Simulation summary

We ran HSE06@PBE on the (0 1 0) surface of Al2GaP3 (space group Cc) (film thickness 5.8 Å) and found that its theoretical smallest direct gap is 1.115 eV.
We ran PBEsol on the (1 0 0) surface of BiSi2NbO8 (space group I-4m2) (film thickness 10.2 Å) and found that its theoretical smallest direct gap is 1.742 eV.
When a sheet of Bi3SbTe6 (space group Cm) (2 ML) is calculated with HSE06+D3(BJ), the theoretical smallest direct gap is 0.815 eV.
When Zn3SeTe2 (space group P3m1) is calculated with PBE, the theoretical smallest direct gap is 0.586 eV.
We ran HSE06@PBE on a (0001) film of Si3N4 (thickness: approx. 7 Å) and found that its theoretical smallest direct gap is 3.341 eV.
When the (0 1 0) surface of aragonite-type PbCO3 (film thickness 7.7 Å) is calculated with PBEsol, the theoretical smallest direct gap is 3.565 eV. When bulk PbCO3 (Pnma) is measured, the band gap is 4.4 eV.
When ordered Hf0.5Ti0.5O2 (space group I-4m2) is calculated with HSEsol, the theoretical smallest direct gap is 4.006 eV.
We ran SCAN on the (0 1 0) surface of orthorhombic MgSiN2 (film thickness 16.2 Å) and found that its theoretical smallest direct gap is 3.663 eV. Experiment gives MgSiN2 (Pna21) a smallest direct gap of 6.35 eV (film, optical transmittance).
We ran PBEsol on the (010) surface of Pb6SSe2Te3 (space group C2/m) (13.2 Å film) and found that its theoretical smallest direct gap is 0.726 eV.
When thortveitite-type Cd2As2O7 is calculated with LAK, the theoretical smallest direct gap is 2.815 eV.
When a (001) film of CaO (t ≈ 14 Å, outermost Ca atoms replaced with Sr) is calculated with rSCAN, the theoretical smallest direct gap is 2.283 eV.
When InSc2YN4 (space group I-4m2) is calculated with HSEsol, the theoretical smallest direct gap is 1.754 eV.
We ran HSE06 on the (110) surface of PbSnTe2 (space group P4/mmm) (9.5 Å film) and found that its theoretical smallest direct gap is 0.722 eV.
When c-BN is calculated with LDA, the theoretical smallest direct gap is 8.657 eV. When BN (hexagonal layered, P63/mmc) is measured, the smallest direct gap is 6.36 eV (film, 300 K, photocurrent excitation spectroscopy).
When a sheet of bismuthinite (Bi2S3) (space group Pnma) (2 ML) is calculated with HSE06@PBE, the theoretical smallest direct gap is 2.049 eV. As measured, Bi2S3 (Pnma) has a smallest direct gap of 1.7 eV (electrodeposited film).
When the (1 1 0) surface of antifluorite Li2Se (film thickness 8.5 Å) is calculated with r2SCAN, the theoretical smallest direct gap is 3.770 eV.
When the (1 0 0) surface of MgSiO3 (space group C2/m) (film thickness 6.3 Å) is calculated with PBE+D4, the theoretical smallest direct gap is 4.932 eV. Experiment gives bulk MgSiO3 (enstatite, Pbca) a band gap of 8.8 eV (300 K, normal-incidence specular reflectance).
We ran PBE on the (11-20) surface of CdHgSe2 (space group P3m1) (6.6 Å film) and found that its theoretical smallest direct gap is 1.332 eV.
When a sheet of BiSnSbTe4 (space group R3m) (2 ML) is calculated with HSE06, the theoretical smallest direct gap is 0.703 eV.
When a sheet of ordered WS1.5Se0.5 (space group Cm) (1L) is calculated with PBEsol, the theoretical smallest direct gap is 1.869 eV.
We ran LDA on the (0 1 0) surface of ordered In0.25Ga0.25Al0.5Sb (space group Cm) (film thickness 6.6 Å) and found that its theoretical smallest direct gap is 0.369 eV.
When the (1 0 0) surface of θ-Al2O3 (space group C2/m) (film thickness 5.8 Å) is calculated with PBE, the theoretical smallest direct gap is 4.291 eV. In experiments on bulk Al2O3 (R-3c), the band gap is 9.0 eV.
When cuprite-structure Ag2O is calculated with LDA (remark: doubtful: the gap is so narrow that the bands may be crossed or inverted), the theoretical smallest direct gap is 0.113 eV. Experiment gives Ag2O (Pn-3m) a band gap of 1.4 eV (direct, approximate).
We ran PBE0@PBE on ordered InTe0.25Se0.5S0.25 (space group Pm) and found that its theoretical smallest direct gap is 1.564 eV.
When the (0 1 0) surface of SnGe2C3 (space group Imm2) (5.0 Å layer with hydrogen surface passivation) is calculated with PBEsol, the theoretical smallest direct gap is 2.547 eV.
When a sheet of ordered TlCl0.5I0.5 (space group Amm2) (1L) is calculated with HSE06@PBE, the theoretical smallest direct gap is 2.719 eV.
When the (0 1 0) surface of SnBaS2 (space group P21/c) (film thickness 5.9 Å) is calculated with AM05, the theoretical smallest direct gap is 2.034 eV. Experimentally, bulk SnBaS2 (monoclinic, P21/c) has a band gap of 2.4 eV.
We ran PBEsol on the (1 1 0) surface of rock-salt NaH (film thickness 10.2 Å) and found that its theoretical smallest direct gap is 3.569 eV.
When the (1 0 0) surface of rutile TiO2 (space group P42/mnm) (film thickness 9.3 Å) is calculated with PBE, the theoretical smallest direct gap is 2.441 eV. Measurements on bulk TiO2 (rutile, P42/mnm) find a smallest direct gap of 3.2 eV.
We ran PBE0@PBE on a sheet of MoSSe (space group P-3m1) (1L) and found that its theoretical smallest direct gap is 2.845 eV.
When the (1 1 0) surface of Si2N2O (space group Cmc21) (film thickness 4.7 Å) is calculated with PBE0@PBE, the theoretical smallest direct gap is 5.812 eV.
When a (110) film of InAs (t ≈ 9 Å, outermost As atoms replaced with Sb) is calculated with PBE, the theoretical smallest direct gap is 0.559 eV.